crystal	symmetry	system	functional	remark	cell volume per atom [Å^3/atom]	experiment
FeNiB	Ima2	-	PET-OMat-S (machine-learned potential)	-	8.9	-
β-V2N	-	-	DFT-PBEsol	-	10.2	-
SnPd3	P-6m2, No. 187	(0001) biaxial strain, ε = -1.2%	DFT (LDA)	-	16.0	unstrained SnPd3 (Pm-3m): volume = 15.71 Å³/atom (diffraction)
Nb8C5N	Cmmm, No. 65	(010) biaxial strain, ε = -1%	DFT (LDA)	-	11.9	-
ZnSnO2	P4/nmm	-	r2SCAN+D3(BJ)	-	14.5	-
HfZr	P-6m2	-	DFT-PBE	-	22.9	-
CuPt-ordered InAs0.5Sb0.5	-	-	DFT-PBE	-	33.0	-
TaNbV3Mn	R3m	-	DFT-PBE	-	14.7	-
MnPdPtCo	Pmmm, No. 47	-	DFT-PBE	-	13.9	-
monoclinic ZrO2	P21/c	-	PET-MAD-S 1.6+D3(BJ) (machine-learned potential)	-	11.7	volume = 11.70 Å³/atom (diffraction)
ordered Mg0.5Cd0.5Te	P-4m2, No. 115	-	optB88-vdW	-	34.9	-
CsLiCrO4	F-43m	-	PBE+U	-	19.9	-
CGeSi4	Imm2, No. 44	+3% strain applied along the [100] axis	DFT-PBEsol	-	16.9	-
NbLaBa2O6	C2/m, No. 12	(001) biaxial strain, ε = -1%	PET-OMAD-S+D3(BJ) (machine-learned potential)	-	15.6	unstrained NbLaBa2O6 (C2/m): volume = 15.61 Å³/atom (300 K, diffraction)
RhLaGe3	I4mm, No. 107	(110) biaxial strain, ε = -2.4%	DFT (r2SCAN)	-	19.3	-
GdTh	Pm-3m, No. 221	-	PBEsol+U	not the ground state	30.9	-
alpha-FeSi2	-	-	DFT-PBEsol	-	12.2	volume = 12.88 Å³/atom (diffraction)
VTiSi2	Pmm2, No. 25	(010) biaxial strain, ε = +2.4%	MACE-MPA-0 (machine-learned potential)	-	14.0	-
W5Nb	Cmmm, No. 65	under an applied pressure of 6 GPa	PET-MAD-S 1.6 (machine-learned potential)	-	15.8	-
ordered W0.125Mo0.875N	P-6m2, No. 187	-3% strain applied along the [1-100] axis	MACE-MPA-0 (machine-learned potential)	-	9.8	-
HgPbSSe	R3m, No. 160	-	LAK	-	33.9	-
Cu5In3O4	Cm, No. 8	under an applied pressure of 2.5 GPa	DFT (r2SCAN)	-	15.3	-
Al2NiRu	Cmmm, No. 65	-	PET-OMat-S (machine-learned potential)	-	12.8	-
W4MoN5	P-6m2	-1.6% biaxial strain in the (0001) plane	PET-MAD-S 1.6 (machine-learned potential)	-	9.9	-